First-principles data

With r²SCAN+rVV10, we obtain for TaCo5 (space group #65) a max. atomic moment of 1.76 Bohr magnetons, a spontaneous magnetization of 1.08 T, an abs(P(EF)) of 62 % and an energy change from FM to the most stable non-FM ordering of 102 meV per magnetic atom.
With r2SCAN, we obtain for Sr2IrO4 (space group I4/mmm) (remark: the magnetic order is undecided) a max. atomic moment of 0.45 Bohr magnetons, a spontaneous magnetization of 0.12 T, an abs(P(EF)) of 69 % and an energy change from FM to the most stable non-FM ordering of 1 meV per magnetic atom. Measurements on Sr2IrO4 (K2NiF4 type) find a saturation moment per atom of 0.02 μB (in a saturating field, weak ferromagnetism of canted antiferromagnet, isothermal magnetisation). Measurements on Sr2IrO4 (tetragonal layered perovskite, I41/acd) find an ordered moment of 0.208 μB (single crystal, for Ir, 4 K, single-crystal neutron diffraction).
With r²SCANh, we obtain for HfV2O6 (space group C2/m) (remark: the magnetic order is undecided) a max. atomic moment of 0.72 Bohr magnetons, a spontaneous magnetization of 0.00 T and an energy change from FM to the most stable non-FM ordering of -1 meV per magnetic atom.
With r²SCAN+U, we obtain for SrNi2(AsO4)2 (space group #110) a max. atomic moment of 1.70 Bohr magnetons, a spontaneous magnetization of 0.00 T and an energy change from FM to the most stable non-FM ordering of -6 meV per magnetic atom.
With r2SCAN, we obtain for MnTi2S6 (space group #164) (remark: the magnetic order is undecided) a max. atomic moment of 3.07 Bohr magnetons, a spontaneous magnetization of 0.20 T and an energy change from FM to the most stable non-FM ordering of 0.0 meV per magnetic atom.
With r2SCAN, we obtain for Ta4Co2C (space group #227) a max. atomic moment of 1.39 Bohr magnetons, a spontaneous magnetization of 0.39 T, an abs(P(EF)) of 17 % and an energy change from FM to the most stable non-FM ordering of 25 meV per magnetic atom.
Calculations on BaCrReO6 (space group #149) with r2SCAN yield a max. atomic moment of 2.31 Bohr magnetons, a spontaneous magnetization of 0.00 T and an energy change from FM to the most stable non-FM ordering of -6 meV per magnetic atom.
Calculations on Ba3TaO6 (space group #12) with r2SCAN (remark: the magnetic order is undecided) yield a max. atomic moment of 0.25 Bohr magnetons, a spontaneous magnetization of 0.07 T, an abs(P(EF)) of 100 % and an energy change from FM to the most stable non-FM ordering of 1 meV per magnetic atom.
Calculations on LiY2Si2 (space group P4/mbm) with r2SCAN yield a max. atomic moment of 0.09 Bohr magnetons, a spontaneous magnetization of 0.08 T and an abs(P(EF)) of 36 %.
With r2SCAN, we obtain for HfFeAl (space group #63) a max. atomic moment of 2.40 Bohr magnetons, a spontaneous magnetization of 0.00 T, an abs(P(EF)) of 0.00 % and an energy change from FM to the most stable non-FM ordering of -12 meV per magnetic atom.
With r2SCAN, we obtain for ZrCr2 (space group #63) a max. atomic moment of 2.66 Bohr magnetons, a spontaneous magnetization of 0.02 T, an abs(P(EF)) of 1 % and an energy change from FM to the most stable non-FM ordering of -91 meV per magnetic atom.
Calculations on Y4RuIn3 (space group #123) with r2SCAN (remark: the magnetic order is undecided) yield a max. atomic moment of 0.13 Bohr magnetons, a spontaneous magnetization of 0.02 T, an abs(P(EF)) of 6 % and an energy change from FM to the most stable non-FM ordering of 4 meV per magnetic atom.
With r2SCAN, we obtain for Y2N (space group #166) a max. atomic moment of 0.13 Bohr magnetons, a spontaneous magnetization of 0.00 T, an abs(P(EF)) of 0.00 % and an energy change from FM to the most stable non-FM ordering of -14 meV per magnetic atom.
Calculations on Sc3Ga3Al (space group #12) with r2SCAN yield a max. atomic moment of 0.18 Bohr magnetons, a spontaneous magnetization of 0.00 T, an abs(P(EF)) of 0.00 % and an energy change from FM to the most stable non-FM ordering of -6 meV per magnetic atom.
Calculations on V6FeGe (space group #200) with r2SCAN yield a max. atomic moment of 1.79 Bohr magnetons, a spontaneous magnetization of 0.00 T, an abs(P(EF)) of 0.00 % and an energy change from FM to the most stable non-FM ordering of -12 meV per magnetic atom.
With r2SCAN, we obtain for SrBi3O7 (space group Pnma) (remark: the magnetic order is undecided) a max. atomic moment of 0.06 Bohr magnetons, a spontaneous magnetization of 0.02 T, an abs(P(EF)) of 2 % and an energy change from FM to the most stable non-FM ordering of 1 meV per magnetic atom.
Calculations on HoFe3Ge2 (space group #194) with r2SCAN (remark: 4f moments left out; the magnetic order is undecided) yield a max. atomic moment of 2.79 Bohr magnetons, a spontaneous magnetization of 0.00 T, an abs(P(EF)) of 0.00 % and an energy change from FM to the most stable non-FM ordering of -3 meV per magnetic atom.
With r2SCAN, we obtain for MnCo2Al4 (space group I4/mmm) a max. atomic moment of 3.00 Bohr magnetons, a spontaneous magnetization of 0.17 T, an abs(P(EF)) of 35 % and an energy change from FM to the most stable non-FM ordering of 10 meV per magnetic atom.
With r²SCAN+U, we obtain for ZnMnSnO4 (space group #91) a max. atomic moment of 4.08 Bohr magnetons, a spontaneous magnetization of 0.00 T and an energy change from FM to the most stable non-FM ordering of -15 meV per magnetic atom.
Calculations on Ti5Nb3 (space group Pmm2) with r2SCAN yield a max. atomic moment of 0.92 Bohr magnetons, a spontaneous magnetization of 0.00 T, an abs(P(EF)) of 0.00 % and an energy change from FM to the most stable non-FM ordering of -48 meV per magnetic atom.
With r2SCAN, we obtain for Hf4Fe2In5 (space group #55) a max. atomic moment of 1.62 Bohr magnetons, a spontaneous magnetization of 0.00 T, an abs(P(EF)) of 0.00 % and an energy change from FM to the most stable non-FM ordering of -11 meV per magnetic atom.
With HSE06, we obtain for LiMo2O4 (space group Imm2) a max. atomic moment of 0.69 Bohr magnetons, a spontaneous magnetization of 0.16 T and an energy change from FM to the most stable non-FM ordering of 2 meV per magnetic atom.
With r2SCAN, we obtain for Mn3FeAl4 (space group #123) a max. atomic moment of 3.15 Bohr magnetons, a spontaneous magnetization of 0.06 T, an abs(P(EF)) of 18 % and an energy change from FM to the most stable non-FM ordering of -38 meV per magnetic atom.
With r2SCAN, we obtain for VP6O12 (space group #148) a max. atomic moment of 0.07 Bohr magnetons, a spontaneous magnetization of 0.04 T and an abs(P(EF)) of 88 %.